Calculated properties

PBE run on B20 MnSi (space group P213), (001) surface, 6.8 Å film finished: work function = 4.3 eV
HSE06@PBE run on CuPt-ordered GaP₀.₅As₀.₅, (112̄0) facet, 3.9 Å thin film finished: valence band maximum below the vacuum level = 5.8 eV
r2SCAN run on Si3C2Sn (space group Cmc21) finished: mean density of states in a window of roughly ±0.4 eV centred on E_F = 0.208 states/eV per atom
PBEsol run on TiSiO4 (space group Pmn21), (100) surface, 4.2 Å film finished: mean distance to the closest neighbouring atom = 1.708 Å, z_max − z_min of the slab's atomic positions = 4.673 Å, shortest interatomic distance = 1.538 Å
PBE run on TiSe (space group Pnma), (010) surface, 6.8 Å film finished: mean density of states in a window of roughly ±0.4 eV centred on E_F = 0.946 states/eV per atom
PET-OMat-S+D3(BJ) (machine-learned potential) run on orthorhombic C₃HfSi₂ (space group Cmc2₁), (110) facet, 9.9 Å thin film finished: surface formation energy = 2.4 J/m^2
LDA run on AlGa3As4 (space group Cm), (010) surface, 7.9 Å film finished: conduction band minimum below the vacuum level = 4.1 eV
vdW-DF-cx run on hexagonal PtRu (space group P6̄m2), (112̄0) facet, 5.5 Å thin film finished: mean density of states in a window of roughly ±0.2 eV centred on E_F = 1.762 states/eV per atom
r2SCAN run on monoclinic BiSbSeTe₂ (space group P2/m), freestanding sheet, 1-layer (remark: doubtful: it includes the strain energy of another functional's geometry) finished: formation energy from the elements = -0.3 eV per atom
PBEsol run on Ge9Sn (space group R3m), neutral Ge vacancy (site 5 of 9), 30-atom cell, Sn-rich (remark: doubtful) finished: formation enthalpy = 2.5 eV
vdW-DF-C09 run on trigonal Al₂C₄Ta₃Ti₃ (space group P3m1), Ag dopant on a Ti site (site 3 of 3), dopant: Ag, 16.7% finished: mean density of states in a window of roughly ±0.4 eV centred on E_F = 0.343 states/eV per atom
PBE run on CrMoCN (space group Pmm2), neutral O interstitial, 32-atom cell, from the pure elements finished: formation enthalpy = 3.5 eV
PBE run on cotunnite HfO2 (space group Pnma) finished: calculated lowest direct band-gap energy E_dir = 3.406 eV; vs experiment: HfO2 (monoclinic, P21/c): smallest direct gap = 5.61 eV (powder, 300 K, diffuse reflectance)
PBEsol run on rhombohedral CN₃Ti₄ (space group R3̄m), neutral N-site vacancy (site 1 of 2), periodic cell with 32 atoms finished: mean density of states in a window of roughly ±0.4 eV centred on E_F = 0.358 states/eV per atom
PBEsol run on stannite CZTS finished: calculated energy of the lowest unoccupied state relative to the highest occupied state = 0.000 eV
PET-OMat-S (machine-learned potential) run on tetragonal Ba₂O₆SnZr (space group P4/mmm), Sc dopant on a Ba site, 1 of 6 replaced finished: ΔE_sub = 1.0 eV
LDA+U run on HfTiO4 (space group Pmc21), (110) surface, 3.6 Å film finished: valence band maximum below the vacuum level = 7.5 eV
PET-OMat-S (machine-learned potential) run on Fe3Ni2 (space group R-3m), (0001) surface, 12.1 Å film finished: surface formation energy = 2.2 J/m^2
PBE+D3 run on trigonal AlGa₃In₂N₆ (space group P3m1), Cd dopant on an Al site, 1 of 4 replaced (remark: doubtful: it includes the strain energy of another functional's geometry) finished: ΔE_sub = 4.6 eV
PET-MAD-S 1.6 (machine-learned potential) run on orthorhombic Ge₆Ti₂W (space group C222), (001) facet, 6.7 Å thin film finished: surface formation energy = 1.4 J/m^2
rSCAN run on tetragonal Cu₄KS₃ (space group P4/mmm), Br dopant on a S site (8-fold site), 1 of 12 replaced (remark: doubtful) finished: mean density of states in a window of roughly ±0.4 eV centred on E_F = 0.329 states/eV per atom
r2SCAN run on orthorhombic FeNi₂Pt (space group Pmmm), (110) facet, 6.4 Å thin film finished: mean density of states in a window of roughly ±0.2 eV centred on E_F = 0.827 states/eV per atom, spin polarization P close to the Fermi level = -62.55 %, largest local spin magnetic moment μ_spin = 3.270 μB
PBE run on orthorhombic HfN₄Ti₂Zr (space group Cmmm), vanadium dopant on a Hf site, 1 of 4 replaced finished: mean density of states in a window of roughly ±0.4 eV centred on E_F = 0.429 states/eV per atom, spin polarization P close to the Fermi level = 0.95 %, net spin magnetic moment per cell = 0.667 μB, largest local spin magnetic moment μ_spin = 0.798 μB
PBEsol+D3 run on tetradymite-type Bi₂Se₂Te, freestanding sheet, 3 ML finished: valence band maximum below the vacuum level = 5.5 eV